Ir2CoAl3 in #123 | r²SCAN | bulk modulus 229 GPa
hexagonal NiSe in P63/mmc | SOGGA | bulk modulus 145 GPa
CdMg4Se3Te2 in #8 | PBEsol | bulk modulus 43 GPa
PbTaNO2 in #123 | PBEsol | bulk modulus 215 GPa
K2ZnCoH6 in #164 | r²SCAN | bulk modulus 31 GPa
LiNaBi2Se4 in #10 | PET-MAD-S 1.6 (machine-learned potential) | bulk modulus 36 GPa
Cd3PdGa3Sn2 in P-62m | PET-MAD-S 1.6 (machine-learned potential) | bulk modulus 60 GPa
NbN in #109 | PBEsol | bulk modulus 339 GPa; vs experimental value: NbN (hexagonal epsilon-NbN, P63/mmc): bulk modulus 373.3 GPa (ceramic, 300 K, ultrasonic interferometry)
Ir2HgGa in #225 | PBEsol | bulk modulus 226 GPa
Nb2TiSiC4 in #156 | MACE-MPA-0 (machine-learned potential) | bulk modulus 154 GPa
Ce2AgAuSn2 in #156 | MACE-MPA-0 (machine-learned potential) | bulk modulus 66 GPa
Ag4SnGeSe2Te4 in #8 | PET-MAD-S 1.6 (machine-learned potential) | bulk modulus 42 GPa
Bi3Sb2Se in Immm | PET-OMAD-S (machine-learned potential) | bulk modulus 57 GPa
L12 HfIr3, at 2 gigapascals | BEEF-vdW | bulk modulus 278 GPa; vs experimental value: HfIr3 (Pm-3m) at ambient pressure: bulk modulus 297.9 GPa (sound velocity)
CaK2I4 in #12, in the unit cell of CaTl2I4 | r²SCAN | bulk modulus 12 GPa
Ca3AlO4F in #140 | SevenNet-l3i5 (machine-learned potential) | bulk modulus 102 GPa
TlIn4I5 in #166 | PBEsol0 | bulk modulus 17 GPa
Cd4SnSiO8 in #10 | MACE-MPA-0 (machine-learned potential) | bulk modulus 139 GPa
La3ScPt4 in #123 | r²SCAN | bulk modulus 102 GPa
Nb3Co2Mo2 in #166 | PET-OMat-S (machine-learned potential) | bulk modulus 174 GPa
Ta7Ir in #229 | PBEsol | bulk modulus 229 GPa
Ca2Ir2Al in #71 | MACE-MPA-0 (machine-learned potential) | bulk modulus 92 GPa
TiCuAl2 in #123, in the unit cell of TiPtAl2 | r²SCAN | bulk modulus 103 GPa
Lu6Bi2O in #225 | MACE-MPA-0 (machine-learned potential) | bulk modulus 42 GPa